First-principles data

Crystal & Symmetry & System & Functional & Remark & ΔH$_{f}$ [eV atom⁻¹] & experiment \\
\hline
AgAu2Ga & F-43m & - & RPBE & - & -0.06 & - \\
Ca2 Ge1 Pd3 & R$\bar{3}$m, rhombohedral & - & SevenNet-0 (machine-learned potential) & - & -0.81 & - \\
GeSiCSn & Pmm2 & - & LDA & doubtful: it includes the strain energy of another functional's geometry & 0.45 & - \\
Ga2 N3 Y1 & Immm, orthorhombic & - & MACE-MPA-0 (machine-learned potential) & - & -0.52 & - \\
H1 Mo1 & P4$_{2}$/mmc, tetragonal & - & GGA-PBEsol & - & 0.10 & - \\
Hf1 Ru1 Si1 & F$\bar{4}$3m, cubic & - & GGA-PBEsol & - & -0.42 & - \\
2H-SiC & P63mc & started as wurtzite & GGA-PBE & doubtful: it includes the strain energy of another functional's geometry & -0.32 & SiC (3C, F-43m): formation enthalpy = -62.7 kJ/mol, or -0.325 eV/atom (298 K) \\
Sr2ZrTiO6 & Pmm2 & - & MACE-MPA-0+D3(BJ) (machine-learned potential) & - & -3.39 & - \\
Ag2 F6 Li1 & P321, trigonal & - & SevenNet-0 (machine-learned potential) & - & -1.44 & - \\
YTaO4 & Cmmm & - & WC & - & -3.36 & YTaO4 (M' monoclinic, P2/c): formation enthalpy = -2067 kJ/mol (powder, 298 K, oxide melt solution calorimetry with literature oxide enthalpies) \\
S4 Sn1 Ta1 & - & two-dimensional structure & LDA & doubtful: it includes the strain energy of another functional's geometry & -0.76 & - \\
ordered Ta$_{0.75}$Nb$_{0.25}$Co$_{2}$ & R3m, rhombohedral & ferromagnetic & LAK & doubtful: it includes the strain energy of another functional's geometry & 0.04 & - \\
Ba3Eu3C2Bi2 & P63/mmc & - & PBE+U & - & -0.19 & - \\
Ge1 Tl1 Zn1 & P6$_{3}$mc, hexagonal & - & GGA-PBEsol & - & 0.23 & - \\
C1 Pb2 Si1 & R3m, rhombohedral & - & MACE-MPA-0 (machine-learned potential) & doubtful: it relaxed to a cell whose proportions differ from the given one's by over 8% & 0.72 & - \\
F6 Mn1 Na2 Ni1 & R$\bar{3}$, rhombohedral & - & PBE+U & - & -2.79 & - \\